Calculated properties

Task: estimate the PET-OMat-S (machine-learned potential) result for AlIn3P4 (P-43m) (+1% uniaxial strain along [110]).
Answer: volume 25.0 Å³/atom

Q: What does PBEsol give for α-Ti (shear strain of +1.8% between the [0001] and [1-100] directions)?
A: The density of states N(E) averaged over approximately EF ± 0.2 eV is 1.071 states/eV per atom, the average vF is 2.702 10⁵ m/s, the ΔE vs. the undeformed cell is 0.818 meV per atom and the tangential stress is 0.806 GPa.

Task: estimate the MACE-MPA-0 (machine-learned potential) result for Co2Mo (Fd-3m).
Answer: G_Hill 91.62 GPa, isotropic Young's modulus in the Voigt–Reuss–Hill (VRH) scheme 237.8 GPa, elastic modulus C11 311.7 GPa, elastic modulus C12 138.3 GPa and elastic modulus C44 95.08 GPa

Task: estimate the r2SCAN result for SnSi4C5 (P3m1) (under biaxial strain of +0.75% in the (0001) plane).
Answer: computed lowest direct band-gap energy E_dir 2.833 eV

Q: What does HSE06@PBE give for Al3P2As (P3m1) (+1% uniaxial strain along [0001], other dimensions held)?
A: The computed lowest direct band-gap energy E_dir is 2.578 eV.

Q: What does optB88-vdW give for KAlMo2O8 (P-3m1) (at 6 GPa)?
A: The computed band gap Eg is 3.68 eV.

Task: estimate the WC result for Ti2CaPbO6 (I-42m) (with the lattice vectors of PbCaHf2O6) (remark: doubtful).
Answer: electron effective mass 0.82 m₀

Q: What does r2SCAN give for PdCo (P63/mmc)?
A: The computed band gap Eg is 0.00 eV.
As measured, Pd0.5Co0.5 (alloy) has a band gap of 0 eV (metallic, no gap).

Q: What does r2SCAN give for SnGaAg2Cu4 (Amm2) (under biaxial strain of +1% in the (010) plane)?
A: The density of states N(E) averaged over approximately EF ± 0.2 eV is 0.257 states/eV per atom, the ΔE vs. the undeformed cell is 0.818 meV per atom and the mean in-plane stress σ∥ (positive = tensile) is 0.769 GPa.

Q: What does LDA give for InNaS2 (R-3m) (under biaxial strain of +3% in the (0001) plane, other dimensions fixed)?
A: The computed lowest direct band-gap energy E_dir is 1.882 eV.

Q: What does LDA give for ZnInMn6N2 (P4/mmm)?
A: The density of states N(E) averaged over approximately EF ± 0.2 eV is 0.930 states/eV per atom, the spin polarisation near the Fermi level is -14.01 % and the highest spin magnetic moment among all atomic sites is 1.058 Bohr magnetons.
As measured, ZnInMn6N2 (alloy, Pm-3m) has an ordered moment of 2.49 μB (for Mn, 10 K, neutron powder diffraction).

Q: What does HSE06@PBE give for SnMgO2 (Pm)?
A: The computed band gap Eg is 2.17 eV.

Task: estimate the PBEsol result for VTaSe5 (I4mm) (P = 1 GPa).
Answer: change in cell volume -2.185 %

Task: estimate the PBE result for BaCaF4 (R-3m) (+1% biaxial strain in the (0001) plane).
Answer: perpendicular strain ε⊥ along the (0001) normal -0.878 %

Q: What does revPBE give for a free-standing 2D crystal of SnHfSeS3?
A: The electron effective mass is 0.34 m₀.

Q: What does PBE give for SbAlO3 (R-3c)?
A: The volume is 10.7 Å³/atom.

Q: What does PBE give for W3MoO12 (P4)?
A: The volume is 14.2 Å³/atom.

Task: estimate the PET-OMat-S (machine-learned potential) result for Na2O (Fm-3m) (+2.4% biaxial strain in the (110) plane).
Answer: volume 15.0 Å³/atom
As measured, unstrained Na2O (Fm-3m) has a volume of 14.25 Å³/atom (diffraction).

Task: estimate the PBE result for NiFeO2 (Imma).
Answer: volume 9.8 Å³/atom

Q: What does r2SCAN give for Zr4WC5 (R-3m) (+2% biaxial strain in the (0001) plane)?
A: The volume is 12.8 Å³/atom.

Task: estimate the r2SCAN result for NbHf2N3 (I4/mmm).
Answer: volume 11.3 Å³/atom

Q: What does PBE give for beta-ZrSi (Cmcm) (-2.25% biaxial strain in the (010) plane)?
A: The volume is 17.1 Å³/atom.
In experiments on unstrained ZrSi (Cmcm), the volume is 17.49 Å³/atom (diffraction).

Q: What does HSE06 give for Hg5SeTe4 (I4/mmm)?
A: The computed band gap Eg is 0.00 eV.

Q: What does r2SCAN give for In2GaAlO6 (R3) (remark: doubtful)?
A: The hole effective mass (harmonic mean over directions) is 1.801 m₀.

Q: What does PBE give for CoIr (P4mm)?
A: The magnetic moment is 0.82 μB/atom.

Q: What does SCAN give for Ti2HfPb3O9 (Cmmm) (remark: doubtful)?
A: The hole effective mass (harmonic mean over directions) is 0.462 m₀.

Q: What does PBEsol give for a free-standing 2D crystal of Nb2S3Se (with the lattice vectors of Mo2S3Se)?
A: The density of states N(E) averaged over approximately EF ± 0.2 eV is 0.871 states/eV per atom.

Q: What does LAK give for Zr5TaC4Si2 (P-3m1) (remark: doubtful: it includes the strain energy of another functional's geometry)?
A: The formation enthalpy is -0.78 eV/atom.

Task: estimate the PBEsol+U result for Sn4ZnCuO10 (Amm2) (remark: doubtful).
Answer: hole effective mass (harmonic mean over directions) 1.245 m₀

Task: estimate the WC result for TiNbN2 (I41/amd).
Answer: density of states N(E) averaged over approximately EF ± 0.2 eV 0.471 states/eV per atom

Q: What does SevenNet-0 (machine-learned potential) give for SrCsBr3 (Pnma) (under biaxial strain of +3% in the (001) plane, other dimensions fixed)?
A: The ΔE vs. the undeformed cell is 7.932 meV per atom and the mean in-plane stress σ∥ (positive = tensile) is 0.960 GPa.

Task: estimate the PET-MAD-S 1.6 (machine-learned potential) result for a free-standing 2D crystal of TiS3.
Answer: mean in-plane stiffness (2D Young's modulus) 89.77 N/m